DFT results

We ran rVV10 on GeMnNi (No. 194) (parallel (FM) spin order) and found that its largest atomic spin magnetic moment is 2.683 μB.

Measurements on CuF2H4O2 (C2/m) find an ordered moment of 0.8 μB (for Cu, neutron diffraction). We ran LAK on CuF₂H₄O₂ (No. 12) and found that its largest atomic spin magnetic moment is 0.786 μB and its median optical transition energy is 13.84 eV.

When vanadium(II) selenide (VSe) (No. 63) is calculated with HSE06, the largest atomic spin magnetic moment is 2.561 μB.

We ran LAK on C₃CrSiTi (No. 156) (same cell size and shape as WTiSiC₃) and found that its largest atomic spin magnetic moment is 2.373 μB.

When Co₂O₆PdRh (No. 146) (R3 ordered phase, 100% dissimilar pairs) is calculated with PBEsol, the largest atomic spin magnetic moment is 0.431 μB.

We ran PBE+U on Ag₂KMnO₃ (No. 62) and found that its largest atomic spin magnetic moment is 4.080 μB.

When BaMnO₆Os (No. 149) ((0001)-plane biaxial strain: -3%) is calculated with HSEsol, the largest atomic spin magnetic moment is 2.926 μB.

Experimentally, CrSBr (orthorhombic FeOCl-type, Pmmn) has an ordered moment of 3.09 μB (for Cr, 1.8 K, neutron powder diffraction). When chromium thiobromide (CrSBr) (No. 12) is calculated with HLE17, the largest atomic spin magnetic moment is 3.438 μB.

We ran AK13 on Ca₂MnO₆Sb (No. 12) (shear strain of +3.6% between the [001] and [010] directions) (remark: not the ground state) and found that its largest atomic spin magnetic moment is 3.795 μB.

We ran OFR2 on Rb2MoOCl5 (I4mm) (-1% biaxial strain in the (110) plane) and found that its largest atomic spin magnetic moment is 0.832 μB.

When FMnN (No. 31) is calculated with PBEsol+U, the largest atomic spin magnetic moment is 2.859 μB.

We ran r²SCAN on an isolated sheet of vanadium trichloride (VCl₃) (same cell size and shape as TiCl₃) and found that its largest atomic spin magnetic moment is 1.881 μB.

Experiment gives Ni2GeO4 (cubic, Fd-3m) at ambient pressure an ordered moment of 2.2 μB (for Ni, 4.2 K). We ran PBEsol on spinel nickel orthogermanate (P = 2.5 GPa) and found that its largest atomic spin magnetic moment is 1.537 μB and its median optical transition energy is 4.360 eV.

We ran HSE06 on AgGdSe₂ (No. 109) and found that its largest atomic spin magnetic moment is 6.861 μB.

When BrCl₅Cs₂Ru (No. 107) (ε_[100] = +1.5%, uniaxial) is calculated with HSE06, the largest atomic spin magnetic moment is 1.657 μB.

We ran HSEsol on RbCuAlF6 (P312) and found that its largest atomic spin magnetic moment is 0.778 μB.

In the lab, CrPt3 (Pm-3m) shows an ordered moment of 2.88 μB (for Cr, polarized neutron diffraction). We ran PBEsol on CrPt3 (P63/mmc) (spins up-up-down-down) and found that its largest atomic spin magnetic moment is 2.489 μB, its magnetic energy difference ΔE vs. the FM-start calculation is 11.99 meV per Cr atom and its density of states within about 0.4 eV of the Fermi energy is 1.338 states/eV per atom.

We ran LDA on CeK₃S₈Sb₂ (No. 14) and found that its largest atomic spin magnetic moment is 0.801 μB.

We ran r2SCANh on MnSe₄TeZn₄ (No. 82) (same cell size and shape as Cd₄MnSe₄Te) and found that its largest atomic spin magnetic moment is 4.564 μB.

We ran r2SCAN+D3(BJ) on C₁₂H₈Br₂CuN₄ (No. 2) and found that its largest atomic spin magnetic moment is 0.567 μB.

When C₁₂H₁₄MnN₄O₁₄ (No. 2) (P = 1 GPa) is calculated with PBE0-1/3, the largest atomic spin magnetic moment is 4.509 μB.

We ran r²SCAN on Ca₂Cu₃O₆Ru (No. 12) and found that its largest atomic spin magnetic moment is 2.002 μB.

In the lab, unstrained Mn2V2O7 (alpha, triclinic, P-1) shows an ordered moment of 5.19 μB (single crystal, for Mn, 4 K, single-crystal neutron diffraction refinement). When beta-manganese(II) pyrovanadate ((001)-plane biaxial strain: -0.8%) is calculated with PBEsol (remark: doubtful: it relaxed to a cell whose proportions differ from the given one's by over 8%), the largest atomic spin magnetic moment is 3.840 μB, the strain energy Es is 0.734 meV/atom and the ⟨σ∥⟩ (tension positive) is -1.209 GPa.

When GdInSe₂ (No. 166) is calculated with WC, the largest atomic spin magnetic moment is 6.924 μB.

When Ba₂CoNPt (No. 123) (P = 4 GPa) is calculated with LDA, the largest atomic spin magnetic moment is 0.610 μB.

When MnS₄Y₂ (No. 36) ((001)-layered antiferromagnetic order) is calculated with r²SCAN, the largest atomic spin magnetic moment is 4.371 μB.

When Ir₆MnMo (No. 187) (parallel (FM) spin order) is calculated with LDA, the largest atomic spin magnetic moment is 2.183 μB.

We ran r²SCAN on SrB2MnO6 (R-3) (spins parallel) and found that its largest atomic spin magnetic moment is 2.655 μB.

We ran PBE0 on ScInGaCrO6 (R3) and found that its largest atomic spin magnetic moment is 2.610 μB.

When C₁₄H₁₀Cl₄FeO₂S₇ (No. 2) is calculated with rVV10, the largest atomic spin magnetic moment is 3.694 μB.

Experimentally, MnO3Ti (R3c) at ambient pressure has an ordered moment of 3.9 μB (for Mn, at 2 K, by neutron diffraction). When MnO₃Ti-II (P = 5 GPa) is calculated with PBEsol, the largest atomic spin magnetic moment is 4.008 μB.

Experiment gives unstrained CuFeS2 (I-42d) an ordered moment of 3.85 μB (for Fe). We ran r²SCAN on CuFeS2 (I-4) (+4.5% uniaxial strain along [001]) and found that its largest atomic spin magnetic moment is 3.271 μB.